Q: What does vdW-DF-C09 give for monoclinic ordered Sn$_{0.5}$Ge$_{0.5}$Bi$_{2}$S$_{4}$ (C2/m, No. 12)?
A: The formation energy is -0.63 eV/atom.

Task: estimate the PBEsol result for MnCoPt6 (P4mm) (+1.5% uniaxial strain along [100]).
Answer: net magnetic moment 0.00 μB/atom

In experiments on BaTiO3 (Pm-3m), the band gap is 3.41 eV (thermal gap from high-temperature equilibrium conductivity (above 600 C), conductivity minimum vs PO2).
Q: What does optB88-vdW give for cubic barium titanium oxide (Pm-3m, No. 221)?
A: The theoretical band gap is 1.74 eV.

Task: estimate the PBE result for BaSrZrPbO6 (Pmmm).
Answer: formation energy -2.48 eV/atom

Q: What does rev-vdW-DF2 give for orthorhombic NiPtTi$_{2}$Si$_{2}$ (Pmn2$_{1}$, No. 31) (biaxially strained by -1.5% in the (010) plane)?
A: The theoretical band gap is 0.00 eV.

Q: What does PBEsol give for a sheet of InGaTe2 (remark: doubtful)?
A: The mean electron effective mass is 0.12 m_e.

Task: estimate the PBEsol result for trigonal Ti$_{2}$CN (P-3m1, No. 164) (+0.75% uniaxial strain parallel to [0001]).
Answer: theoretical band gap 0.00 eV

Q: What does PET-MAD-S 1.6 (machine-learned potential) give for Ta2Nb4AsP5 (Cm) (remark: without LO-TO splitting)?
A: The highest zone-center phonon frequency is 383 cm-1.

Task: estimate the PBEsol+D3 result for tetragonal InMg$_{2}$Sr (P4/mmm, No. 123).
Answer: density of states within about 0.2 eV of the Fermi level 0.515 states/eV per atom and mean Fermi velocity 6.923 10⁵ m/s

Q: What does PET-OMat-S (machine-learned potential) give for hexagonal Hf$_{3}$Si$_{3}$N$_{8}$ (P-6, No. 174) (remark: without LO-TO splitting)?
A: The highest zone-center phonon frequency is 938 cm-1.

Q: What does EAM (force field) give for tetragonal CuTi (P4/nmm, No. 129) (biaxially strained by -3% in the (001) plane)?
A: The lowest optical phonon at the zone centre (negative if imaginary) is 167.1 cm⁻¹.

Task: estimate the PBE result for a sheet of SnO (+2% biaxial strain in its plane).
Answer: electron affinity 2.50 eV

Task: estimate the PBE result for VFeSb (F-43m) (on the lattice of NbFeSb).
Answer: largest spin moment on one atom 0.000 μB

Task: estimate the GW (G0W0 from PBE) result for cubic calcium zirconium trioxide (initial space group: Pm-3m).
Answer: theoretical smallest direct gap 5.145 eV

Task: estimate the PBEsol result for Ru11Rh (Amm2) (+2.4% biaxial strain in the (010) plane).
Answer: density of states within about 0.4 eV of the Fermi level 0.878 states/eV per atom, energy relative to the unstrained cell 32.78 meV/atom and mean in-plane stress, positive in tension 15.67 GPa

Q: What does GFN1-xTB (tight binding) give for In4P2AsSb (P-4m2) (at 4 GPa)?
A: The volume is 27.0 Å³/atom.

Task: estimate the PBEsol result for monoclinic Ga$_{3}$CdZn$_{2}$Sc$_{3}$O$_{12}$ (Cm, No. 8) (-3% uniaxial strain parallel to [010]).
Answer: energy relative to the unstrained cell 5.775 meV/atom and uniaxial stress, positive in tension -5.235 GPa

When SiC (R3m) is measured, the volume is 10.36 Å³/atom (diffraction).
Q: What does r2SCAN give for 4H-carborundum (initial space group P63mc, form 1)?
A: The volume is 10.3 Å³/atom.

Task: estimate the PBE result for Ruddlesden–Popper SRO327 (I4/mmm, No. 139) (-2.25% uniaxial strain parallel to [110]).
Answer: theoretical band gap 0.00 eV

Q: What does PBEsol give for monoclinic Pt$_{4}$WNb$_{3}$Si$_{4}$ (Pm, No. 6)?
A: The density is 12.64 g/cm³, the mean distance to the nearest neighbour is 2.450 Å, the lattice constant a is 6.348 Å, the lattice constant b is 3.824 Å, the lattice constant c is 7.334 Å and the β of the conventional cell is 90.28 °.

Q: What does rSCAN give for LaB6 (Pm-3m)?
A: The density of states within about 0.2 eV of the Fermi level is 0.125 states/eV per atom.

Q: What does PBE give for Ca2PbSnO6 (C2/m)?
A: The theoretical smallest direct gap is 1.067 eV.

Q: What does LAK give for orthorhombic FeMn$_{3}$La$_{4}$Si$_{4}$ (Pmm2, No. 25) (biaxially strained by +1.5% in the (001) plane)?
A: The density of states within about 0.4 eV of the Fermi level is 0.797 states/eV per atom, the spin polarisation near the Fermi level is -34.59 % and the largest spin moment on one atom is 3.190 μB.

Task: estimate the r2SCAN result for a sheet of IrBr3.
Answer: ionization energy 6.05 eV

Q: What does LDA give for YAlO3 (R32)?
A: The theoretical smallest direct gap is 4.193 eV.

Task: estimate the vdW-DF-cx result for trigonal ordered Al$_{2}$P$_{0.5}$Sb$_{0.5}$Bi (P3m1, No. 156).
Answer: density of states within about 0.2 eV of the Fermi level 0.052 states/eV per atom

When unstrained AuMg (Pm-3m) is measured, the volume is 17.31 Å³/atom (diffraction).
Task: estimate the PET-OMat-S (machine-learned potential) result for B2 AuMg (Pm-3m, No. 221) (biaxially strained by -1.5% in the (111) plane).
Answer: volume 17.7 Å³/atom

Task: estimate the PBEsol result for Bi2AuCuS4 (Pm) (-1.5% biaxial strain in the (001) plane).
Answer: lattice constant a 6.289 Å, lattice constant b 3.941 Å, lattice constant c 7.107 Å, density 7.604 g/cm³, mean distance to the nearest neighbour 2.442 Å and shortest distance from Bi to its first shell of neighbours 2.729 Å

Q: What does PW91 give for tetragonal CuScRbN$_{2}$ (P-4m2, No. 115)?
A: The net magnetic moment is 0.00 μB/atom.

Q: What does PBEsol give for trigonal ordered ZnS$_{0.5}$Se$_{0.5}$ (P3m1, No. 156)?
A: The volume is 20.7 Å³/atom.

Task: estimate the SevenNet-l3i5 (machine-learned potential) result for rhombohedral ordered NaTa$_{0.5}$Nb$_{0.5}$O$_{3}$ (R-3, No. 148) (remark: doubtful: the cell is unstable against strain in DFT).
Answer: elastic constant C44 31.29 GPa, Poisson's ratio (Hill average) 0.316, longitudinal speed of sound in a polycrystal 5.996 km/s, transverse speed of sound in a polycrystal 3.113 km/s and elastic Debye temperature 449.2 K

Task: estimate the CHGNet 0.3.0 (machine-learned potential) result for monoclinic NiFeMn$_{2}$ (P2/m, No. 10) (biaxially strained by -0.8% in the (001) plane).
Answer: energy relative to the unstrained cell 1.358 meV/atom and mean in-plane stress, positive in tension -2.530 GPa